HSE06 gives potassium thallium aluminum fluoride (KTl₂AlF₆) in Fm-3m a computed bandgap of 5.8 eV.

HSE06 gives LiBO₂ in Pnma a computed bandgap of 7.1 eV. When LiBO2 (P21/c) is measured, the optical gap is 7.56 eV (vacuum-UV transmission cutoff).

r2SCANh predicts that gallium selenide (GaSe) in Pnnm has a computed bandgap of 2.0 eV. Experiment gives GaSe (phase not stated) a band gap of 2.1 eV (indirect).

HSE06 predicts that Hf₂TeO₆ in P-31m has a computed bandgap of 2.5 eV.